Calculated properties

Within r2SCAN meta-GGA, orthorhombic lithium carbide (No. 71) is found to have a bulk modulus of 44 GPa. Experimentally, Li2C2 (Immm) has a bulk modulus of 39 GPa (powder, synchrotron XRD in a diamond anvil cell).
Within r2SCAN meta-GGA, rhombohedral CeTaC2 (No. 166) is found to have a bulk modulus of 218 GPa.
tetragonal Mg2Be9Si2 (No. 140) was studied in r2SCAN meta-GGA, where its bulk modulus equals 98 GPa.
Within r2SCAN meta-GGA, Na2Ba9Ni4O18 (P321) is found to have a bulk modulus of 96 GPa.